Computed values

MoSe3TeW (P3m1, no. 156) | rev-vdW-DF2 | length of lattice vector a 3.359 Å | length of lattice vector c 26.64 Å | density 8.220 g cm⁻³ | average distance from each atom to its closest neighbor 2.579 Å | d_min(W–first shell) 2.550 Å | maximum first-shell W–neighbour separation r_max 2.718 Å
PtCu3Sn4 (P2/m) | DFT (PBE) | length of lattice vector a 5.219 Å | b-axis length 4.218 Å | length of lattice vector c 7.191 Å | density 9.025 g cm⁻³ | average distance from each atom to its closest neighbor 2.664 Å | conventional unit cell angle β 90.12 degrees
Ni4Sb9Sn3 (Cm, no. 8) | DFT (PBE) | length of lattice vector a 12.95 Å | b-axis length 9.287 Å | length of lattice vector c 9.150 Å | conventional unit cell angle β 134.9 degrees
hafnium titanate (HfTiO4) (I-4m2, no. 119), biaxially strained by -2.4% in the (001) plane | DFT (PBEsol) | length of lattice vector a 3.792 Å | length of lattice vector c 10.39 Å | density 6.455 g cm⁻³ | average distance from each atom to its closest neighbor 1.966 Å | d_min(Hf–first shell) 1.992 Å | maximum first-shell Hf–neighbour separation r_max 2.173 Å; vs measured: unstrained HfTiO4 (Pbcn): density 7.21 g/cm³
N5Ti3Zr2 (R-3m, no. 166) | DFT-LDA | length of lattice vector a 3.058 Å | length of lattice vector c 37.37 Å | density 6.518 g cm⁻³ | average distance from each atom to its closest neighbor 2.140 Å | d_min(Ti–first shell) 2.118 Å | maximum first-shell Ti–neighbour separation r_max 2.119 Å
tetragonal BaNi2As2 (I4/mmm), at 6 GPa | DFT (PBE) | length of lattice vector a 4.097 Å | length of lattice vector c 11.26 Å | density 7.110 g cm⁻³ | average distance from each atom to its closest neighbor 2.543 Å | d_min(As–first shell) 2.342 Å | maximum first-shell As–neighbour separation r_max 2.342 Å; vs measured: BaNi2As2 (I4/mmm) at ambient pressure: a = 4.142 Å
ReS4V (P-3m1, no. 164), biaxially strained by +1% in the (0001) plane | PBE+D3(BJ) | length of lattice vector a 3.165 Å | length of lattice vector c 23.00 Å | density 6.081 g cm⁻³ | average distance from each atom to its closest neighbor 2.367 Å | d_min(Re–first shell) 2.387 Å | maximum first-shell Re–neighbour separation r_max 2.407 Å
lithium gallate (LiGaO2) (Pna2_1, no. 33), -1% [010] uniaxial strain | DFT (PBEsol) | length of lattice vector a 5.420 Å | b-axis length 6.306 Å | length of lattice vector c 5.028 Å | density 4.200 g cm⁻³ | average distance from each atom to its closest neighbor 1.876 Å | d_min(O–first shell) 1.849 Å; vs measured: LiGaO2 (Pna21): a = 5.395, b = 6.367, c = 5.005 Å (diffraction, on the paper's own axes); unstrained LiGaO2 (orthorhombic, point group mm2, Pna21): density 4.187 g/cm³ (single crystal)
GeN8Si5 (Pm, no. 6), -2% [100] uniaxial strain | DFT (PBE) | length of lattice vector a 7.563 Å | b-axis length 2.962 Å | length of lattice vector c 7.753 Å | density 3.557 g cm⁻³ | average distance from each atom to its closest neighbor 1.745 Å | d_min(N–first shell) 1.726 Å
AlAs2Ga (P-4m2, no. 115), biaxially strained by -1.6% in the (001) plane | DFT (PBEsol) | length of lattice vector a 3.951 Å | length of lattice vector c 17.23 Å | density 4.566 g cm⁻³ | average distance from each atom to its closest neighbor 2.442 Å | d_min(Ga–first shell) 2.438 Å | maximum first-shell Ga–neighbour separation r_max 2.441 Å
BaNiAuAl2 (P4/nmm) | DFT (PBE) | length of lattice vector a 4.577 Å | length of lattice vector c 10.15 Å
zircon gadolinium vanadate, biaxially strained by +1% in the (001) plane | DFT (PBE) | length of lattice vector a 7.353 Å | length of lattice vector c 6.344 Å | density 5.271 g cm⁻³ | average distance from each atom to its closest neighbor 1.838 Å | d_min(O–first shell) 1.726 Å | maximum first-shell O–neighbour separation r_max 1.726 Å; vs measured: unstrained GdVO4 (I41/amd): a = 7.18, c = 6.33 Å (powder XRD), density 5.47 g/cm³ (single crystal)